First-principles data

* Li₂GeSe₃ in Cm, no. 8: vdW-DF3-opt2 volume 24 Å³ per atom
* radium mercury phosphide RaHg₂P₂ in P-3m1, no. 164: DFT-r2SCAN volume 27 Å³ per atom
* C₁₄H₄S₁₂ in P-1, no. 2, biaxial ε∥ = -1.2%, (010) plane: r²SCAN+D3(BJ)-ATM volume 15 Å³ per atom [experiment: unstrained C14H4S12 (P-1): volume = 15.67 Å³/atom (292 K, diffraction)]
* BaCuSeF in P4/nmm, no. 129: DFT-HSE06 (remark: doubtful: the cell may not be fully relaxed) volume 20 Å³ per atom